Simulation summary

Measurements on undoped ScVO4 (I41/amd) find an optical gap of 3.49 eV (77 K, lowest band of the luminescence excitation spectrum). DFT-HSE06 predicts that platinum replacing scandium (Pt_Sc) in zircon-type scandium vanadate in I41/amd, tetragonal (1 of 6 replaced) has a computed largest E_g near the Fermi energy of 2.459 eV, a computed highest occupied to lowest unoccupied eigenvalue gap of 2.459 eV, a net spin magnetisation per cell of 1 Bohr magnetons and a largest single-site spin moment (m_max) of 0.593 Bohr magnetons. As measured, undoped Cu2SiS3 (phase not stated) has a band gap of 2.56 eV. DFT-HSE06 predicts that zinc replacing copper (ZnCu) in Cu2SiS3 in Cmc21, orthorhombic (1 of 12 replaced) has a computed largest E_g near the Fermi energy of 1.063 eV, a computed highest occupied to lowest unoccupied eigenvalue gap of 0.888 eV, a net spin magnetisation per cell of 1 Bohr magnetons and a largest single-site spin moment (m_max) of 0.200 Bohr magnetons. M11 predicts that the neutral arsenic vacancy (VAs) in BaCuAsS4 in I-4, tetragonal (28-atom simulation cell) (remark: doubtful) has a computed largest E_g near the Fermi energy of 5.291 eV. r²SCAN+D3(BJ)-ATM predicts that HgZn5S6 in P3m1, trigonal has a computed largest E_g near the Fermi energy of 1.396 eV and a computed highest occupied to lowest unoccupied eigenvalue gap of 1.396 eV.